At the rev-vdW-DF2 level, MoSeTe (#6) (biaxially strained by +0.8% in the (001) plane) shows a lattice constant a of 5.957 Å, a unit cell dimension b of 3.445 Å, a c-axis length of 13.61 Å, a density of 7.194 g cm⁻³, an average nearest-neighbor distance of 2.610 Å and a shortest Se–neighbor distance in the first coordination shell of 2.544 Å. At the PBE+D3(BJ) level, NbW2MoSe8 (Pmm2) (+3% uniaxial strain along [001]) shows a lattice constant a of 3.298 Å, a unit cell dimension b of 12.57 Å, a c-axis length of 5.920 Å, a density of 8.038 g cm⁻³, an average nearest-neighbor distance of 2.545 Å and a shortest Se–neighbor distance in the first coordination shell of 2.537 Å. According to PBE+U, Ca₅Fe₄NO₁₃ (#6) has a lattice constant a of 8.860 Å, a unit cell dimension b of 3.538 Å, a c-axis length of 9.150 Å and a conventional-cell β of 91.10 deg. At the DFT (PBE) level, ordered Ge₀.₅Si₀.₅O₂ (#5) (biaxially strained by +4.5% in the (001) plane) shows a lattice constant a of 5.402 Å, a unit cell dimension b of 9.198 Å, a c-axis length of 8.452 Å, a density of 2.606 g cm⁻³, an average nearest-neighbor distance of 1.667 Å and a shortest Ge–neighbor distance in the first coordination shell of 1.757 Å. At the PBE+D3(BJ) level, VBrCl (#8) shows a lattice constant a of 6.046 Å, a unit cell dimension b of 3.676 Å, a c-axis length of 6.009 Å, a density of 4.137 g cm⁻³, an average nearest-neighbor distance of 2.510 Å and a conventional-cell β of 91.81 deg. At the DFT (LDA) level, Al2PAs (P3m1) shows a lattice constant a of 3.911 Å, a c-axis length of 19.15 Å, a density of 3.139 g cm⁻³, an average nearest-neighbor distance of 2.381 Å and a closest interatomic contact involving aluminum of 2.354 Å. According to DFT (PBE), BaAlGe (#187) (biaxially strained by +0.75% in the (0001) plane) has a lattice constant a of 4.416 Å, a c-axis length of 5.148 Å, a density of 4.525 g cm⁻³, an average nearest-neighbor distance of 2.908 Å, a shortest Al–neighbor distance in the first coordination shell of 2.550 Å and a longest Al bond length in the first coordination shell of 2.550 Å. In the lab, unstrained BaAlGe (P-6m2) shows a = 4.351, c = 5.14 Å (experimental lattice constant quoted from Evans et al.). According to DFT (PBEsol), Cs₂NaFeF₆ (#225) has a lattice constant a of 8.700 Å, a density of 4.626 g cm⁻³, an average nearest-neighbor distance of 2.233 Å, a shortest F–neighbor distance in the first coordination shell of 1.969 Å and a longest F bond length in the first coordination shell of 1.969 Å. Measurements on it find a = 8.739 Å (cubic elpasolite, high-pressure form). At the DFT (PBEsol) level, δ-MoN (P63mc) (+3.6% uniaxial strain along [0001]) shows a lattice constant a of 5.626 Å, a c-axis length of 5.833 Å, a density of 9.137 g cm⁻³, an average nearest-neighbor distance of 2.146 Å, a shortest N–neighbor distance in the first coordination shell of 2.126 Å and a longest N bond length in the first coordination shell of 2.243 Å. Measurements on unstrained MoN (hexagonal) find a density of 9.2 g/cm³ (298 K). Measurements on unstrained MoN (hexagonal, N superlattice, P63mc) find a = 5.725, c = 5.608 Å. According to DFT (PBE), TiTaO₄ (#65) has a lattice constant a of 6.678 Å, a unit cell dimension b of 6.814 Å, a c-axis length of 3.022 Å, a density of 7.071 g cm⁻³, an average nearest-neighbor distance of 2.018 Å and a shortest Ti–neighbor distance in the first coordination shell of 2.012 Å. According to PBE+U, BiMnF₆ (#67) has a lattice constant a of 8.463 Å, a unit cell dimension b of 10.30 Å and a c-axis length of 5.012 Å. At the DFT (r2SCAN) level, SnWO₅ (#26) (+2% [001] uniaxial strain) shows a lattice constant a of 3.437 Å, a unit cell dimension b of 11.78 Å, a c-axis length of 5.544 Å, a density of 5.662 g cm⁻³, an average nearest-neighbor distance of 1.844 Å and a shortest O–neighbor distance in the first coordination shell of 1.706 Å. According to DFT (PBE), Cu₂NiSn (#216) (at 10 GPa) has a lattice constant a of 5.940 Å, a density of 9.650 g cm⁻³ and an average nearest-neighbor distance of 2.572 Å. According to PBE+D3(BJ), W₂MoS₅Se (#8) (+2% [010] uniaxial strain) has a lattice constant a of 12.27 Å, a unit cell dimension b of 3.242 Å, a c-axis length of 9.534 Å, a density of 7.218 g cm⁻³, an average nearest-neighbor distance of 2.412 Å and a shortest W–neighbor distance in the first coordination shell of 2.387 Å. At the DFT (PBE) level, TaNbP2 (Imm2) shows a lattice constant a of 3.333 Å, a unit cell dimension b of 3.347 Å, a c-axis length of 11.42 Å, a density of 8.752 g cm⁻³, an average nearest-neighbor distance of 2.536 Å and a shortest Ta–neighbor distance in the first coordination shell of 2.536 Å. At the DFT (PBE) level, Si3Ge2Sn (P3m1) (+0.5% uniaxial strain along [0001]) shows a lattice constant a of 4.060 Å, a c-axis length of 10.07 Å, a density of 4.022 g cm⁻³, an average nearest-neighbor distance of 2.461 Å, a shortest Ge–neighbor distance in the first coordination shell of 2.418 Å and a longest Ge bond length in the first coordination shell of 2.577 Å.